| formula | symmetry | case | expt. | functional | remark | result |
|---|---|---|---|---|---|---|
| Hg4BeSe5 | I-4 | neutral Hg vacancy, Hg-rich | - | r2SCAN+rVV10 | - | formation energy 1.73 eV |
| MgNi2Sb | P63/mmc | (10-13)-oriented surface, ISPIN = 1 | - | r2SCAN | - | work function 4.20 eV |
| TiWB2 | Amm2 | - | - | r2SCAN | - | volume 10.2 Å³/atom |
| Ni2GaO4 | Fd-3m | - | - | PBEsol | - | shear modulus 59 GPa; Young's modulus 162 GPa |
| ThFeAl4 | Pmma | (2 1 1)-oriented surface | - | r2SCAN | - | work function 4.09 eV |
| CdInAsS | R3m | - | - | r2SCAN+rVV10 | - | net magnetic moment 0.00 μB/atom |
| K4OsO4 | C2/m | - | - | r2SCAN | - | largest atomic moment 0.81 μB; magnetisation 0.00 T; lead of parallel spins over the best other order -1 meV per magnetic atom |
| FeCoP | Pnma | (2 1 0)-oriented surface | - | r2SCAN | - | work function 4.75 eV |
| K3AuI6 | P21/c | - | - | r2SCAN+rVV10 | - | density 4.43 g/cm³; energy above competing phases 29 meV/atom; cohesive energy 2.55 eV/atom |
| Zr6CoBi2 | P-62m | - | - | r2SCAN | - | formation energy -0.40 eV/atom |
| CuAu4 | R-3m | (0001)-oriented surface | Cu0.2Au0.8 (alloy): mean surface energy = 1.14 J/m² (1123 K) | r2SCAN | - | surface energy 0.77 J/m2 |
| Hf2MoC3 | P-3m1 | - | - | LDA | - | formation energy -0.69 eV/atom |
| CaMn3(P2O7)2 | P21/c | - | - | r2SCAN+U | the magnetic order is undecided | net magnetic moment 0.23 μB/atom |
| Zn2NCl | Pna21 | - | band gap = 3.21 eV | an optimally tuned hybrid with spin-orbit coupling | - | calculated band gap 4.13 eV |
| Mg18Zn8FeO27 | C2/m | - | - | r2SCAN | - | density 4.71 g/cm³; energy above competing phases 42 meV/atom; cohesive energy 4.77 eV/atom |
| AcPtAl | Pnma | - | - | r2SCAN | - | shear modulus 19 GPa; Young's modulus 53 GPa |
| Mn3Co4Al | I4/mmm | (1 0 4)-oriented surface | - | r2SCAN | - | surface energy 2.57 J/m2 |
| La6Ga11TaO28 | C2 | - | La3Ta0.5Ga5.5O14 (alloy, langasite type, P321): density = 6.12 g/cm³ (single crystal, 298 K) | r2SCAN | - | density 6.13 g/cm³; energy above competing phases 2 meV/atom; cohesive energy 5.84 eV/atom |
| Co4Ga3Ge | R-3m | - | - | r2SCAN | the magnetic order is undecided | net magnetic moment 0.00 μB/atom |
| CuBi | Pmma | - | CuBi (phase not stated): band gap = 0 eV (a metal, no gap) | r2SCAN+rVV10 | - | calculated band gap 0.00 eV |
| Sc4TaNb3(PO4)8(SO4)4 | P1 | - | - | r2SCANh | - | formation energy -2.57 eV/atom |
| RbNaCdO2 | I-4m2 | - | - | r2SCAN+rVV10 | - | formation energy -1.25 eV/atom |
| YBiO3 | Cc | - | - | r2SCAN | - | formation energy -2.54 eV/atom |
| Li2CuW2O8 | P-1 | neutral oxygen-site vacancy | - | r2SCAN+U | - | change of the net moment by a vacancy 0.13 μB |